Computed values

GdAl2 (Fd-3m) | r2SCAN+rVV10 | volume 20.3 Å³/atom
scheelite-type zirconium orthogermanate | LDA | elastic constant C33 354 GPa | elastic constant C44 82.2 GPa | elastic constant C66 97.7 GPa
orthorhombic ZnGeN2 (Pna21) | HSEsol | formation energy -0.36 eV/atom
MnNi (P4/mmm) | optB88-vdW | volume 11.6 Å³/atom; vs experiment: volume 11.89 Å³/atom (diffraction)
siderite (iron(II) carbonate) (R3̄c) | RPBE | electronic permittivity 4.51
antifluorite dilithium telluride (Fm3̄m) | r2SCAN | cohesive energy 3.00 eV per atom; vs experiment: cohesive energy 2.97 eV per atom (heats of formation)
praseodymium orthoaluminate (R3̄c) | rev-vdW-DF2 | formation energy -3.47 eV/atom
alpha-As2Te3 (C2/m) | PBE+D3 | elastic constant C33 53.6 GPa | elastic constant C44 50.0 GPa | elastic constant C66 19.5 GPa
B₂Bi₄O₉ (P2₁/c) | PBE | lattice constant a 11.302 Å | lattice constant b 6.683 Å | lattice constant c 11.231 Å | cell angle β 90.34 degrees
HgIn2Se4 (I-4) | r2SCAN | formation energy -0.59 eV/atom
cubic perovskite CsCaCl3 (Pm-3m) | LAK | formation energy -2.71 eV/atom
BaO₉Te₄ (C2/c) | HSE06+D3 | lattice constant a 19.275 Å | lattice constant b 4.451 Å | lattice constant c 22.985 Å | cell angle β 113.10 degrees
cubic cesium trichlorostannate (Pm3̄m) | r2SCAN+D3 | volume 33.9 Å³/atom; vs experiment: volume 33.35 Å³/atom (diffraction)
CaZn₂ (Imma) | revTPSS | bulk modulus 51 GPa
B₈Cd₁₂Ge₁₇O₅₈ (P4̄) | rVV10 | volume 11.6 Å³/atom; vs experiment: volume 11.02 Å³/atom (293 K, diffraction)
HoPt₃ (Pm3̄m) | BLYP | lattice constant a 4.192 Å; vs experiment: a = 4.058 Å (ordered Cu3Au type)
wurtzite AlN (P63mc) | SCAN | elastic constant C33 388 GPa | elastic constant C44 125 GPa | elastic constant C66 139 GPa; vs experiment: C33 395 GPa (wurtzite), C44 125 GPa, C66 135 GPa (wurtzite, 300 K)
bismuthinite (Bi2S3) (Pnma) | PBE | lattice constant a 11.865 Å | lattice constant b 4.019 Å | lattice constant c 11.191 Å; vs experiment: a = 11.345, b = 3.994, c = 11.193 Å (diffraction, on the paper's own axes)
B1 rubidium fluoride | PBE0 | formation energy -2.75 eV/atom; vs experiment: formation enthalpy -549 kJ/mol (298 K)
TiP-type molybdenum monocarbide | RPBE | elastic constant C33 459 GPa | elastic constant C44 154 GPa | elastic constant C66 174 GPa
HgSO4 (Pmn21) | PBE | lattice constant a 6.547 Å | lattice constant b 5.038 Å | lattice constant c 5.082 Å; vs experiment: a = 6.581, b = 4.785, c = 4.821 Å (diffraction, on the paper's own axes)
zinc blende copper monofluoride | HSE06 | net magnetic moment 0.00 μB/atom
hexagonal GaInO₃ (P6₃/mmc) | LAK | calculated least direct gap 2.49 eV; vs experiment: GaInO3 (β-Ga2O3 type, C2/m): band gap 3.3 eV (approximate)
Cu2MnAl Heusler alloy (Fm-3m) | PBE | volume 13.1 Å³/atom; vs experiment: volume 13.17 Å³/atom (diffraction)
fluorite-type SrCl2 (Fm-3m) | PBEsol | formation energy -2.58 eV/atom; vs experiment: formation enthalpy -828.9 kJ/mol (cubic, 298 K)
chalcopyrite silver aluminum ditelluride | r2SCAN+rVV10 | cohesive energy 3.38 eV per atom
Ba2YGaTe5 (Cmc21) | revTPSS | volume 35.5 Å³/atom; vs experiment: volume 34.73 Å³/atom (153 K, diffraction)
LuNi (Pnma) | BEEF-vdW, with its ensemble's spread | formation energy -0.50 eV/atom; vs experiment: formation enthalpy -95 kJ/mol (give or take 0.023, by high-temperature direct synthesis calorimetry)
NaO₆ScSe₂ (Pnma) | r2SCAN0 | calculated band gap 6.48 eV; vs experiment: optical gap 5.5 eV (298 K, UV-vis diffuse reflectance)
c-elemental silicon, single point on the r2SCAN geometry | CAM-B3LYP | calculated least direct gap 6.02 eV; vs experiment: smallest direct gap 3.4 eV (diamond, approximate)
Mn₄Nb₂O₉ (P3̄c1) | B3LYP | calculated least direct gap 3.85 eV
rock salt zirconium(III) nitride (Fm3̄m) | MACE-MPA-0 (a learned potential that was trained on PBE), at its own relaxed structure and not DFT's | formation energy -1.69 eV/atom; vs experiment: formation enthalpy -87 kcal/mol, or -1.89 eV/atom (298 K)